Simulation summary

Formula  Space group  Case  Functional  Remark  Volume [Å³/atom]  expt.
AlGaIn₂N₄  Pmm2  -  PBE  -  13  -
CaCo₃Cs₄F₁₂  P1  -  PBE+U  -  18  -
Na2Li2TeSe3  P3m1  at 0.5 GPa  PBE+D3(BJ)  -  23  -
AlBi₂O₆Ti  P4/mmm  at 9 GPa  PBE  -  11  -
cubic HfO₂  -  -  PBEsol  -  11  volume 11.15 Å³/atom (diffraction)
AgIn  P6̄m2  -  PBE  -  21  -
2H-CuInO₂  P6₃/mmc  (0001)-plane biaxial strain: -2.4%  r²SCAN+rVV10  -  13  unstrained CuInO2 (R-3m): volume 13.60 Å³/atom (diffraction)
K5LiSe3  P-62m  -  PET-MAD-S 1.6 (machine-learned potential)  -  35  -
Al2AsSb  Cm  Cm order with 44% unlike pairs  MACE-MPA-0 (machine-learned potential)  -  26  -
F₂H₂LiY  R3m  -  SevenNet-l3i5+D3(BJ) (machine-learned potential)  -  14  -
CoPdSi  P6̄2m  ferromagnetic  PBEsol  -  12  -
GeSi₃Ta₂Ti₂  Pmm2  -  r²SCAN  -  15  -
CGe₇  P3m1  -  optB88-vdW  -  22  -
CaHf₂O₆Sr  I4̄2m  -  LDA  -  13  -
chalcopyrite CuGaSe₂  I4̄2d  -  PBE+D3(BJ)  -  22  volume 21.76 Å³/atom (293 K, diffraction)
RhRu₂Ta  P4/mmm  -  SevenNet-0 (machine-learned potential)  -  15  -
C₂PbSi  P6₃mc  -  PBEsol  -  14  -
C₂SiTi₃ MAX phase  -  -  PBE  -  12  volume 11.89 Å³/atom (diffraction)
Cu₄Fe  R3̄m  -  EAM (force field)  -  12  -
Cr₂N₅Nb₃  C2/m  (100)-plane biaxial strain: +3.6%  MACE-MPA-0 (machine-learned potential)  -  11  -
Mo₄S₇Se  Pm  (001)-plane biaxial strain: -4.5%  GFN1-xTB (tight binding)  doubtful: it relaxed to a cell whose proportions differ from the given one's by over 8%  17  -
C₂GeSi  R3m  -  r²SCAN  -  12  -
NaGaF4  R-3m  -  PBEsol  -  11  -
Al₁₀MoW  P312  (0001)-plane biaxial strain: +2%  PBE  -  16  -
O₄SiTi  I4̄  -  r²SCAN  -  21  -
Au4PdIn2Sn  Pmm2  -  PET-OMat-S (machine-learned potential)  -  21  -
As₂MnV  P3̄m1  -  PBE  -  16  -
Au2SnS3  Cc  -  PET-OMat-S (machine-learned potential)  -  33  -
AlGa₂NP₂  Imm2  at 5 GPa  SevenNet-0 (machine-learned potential)  -  16  -
BiNaS₂  R3̄m  at 4.5 GPa  PBEsol  -  22  -
CTi  P6₃mc  -  GFN1-xTB (tight binding)  -  11  CTi (Fm-3m): volume 10.13 Å³/atom (diffraction)
Cd₂HgMg₂Se₅  R3m  -  PET-MAD-S 1.6 (machine-learned potential)  -  28  -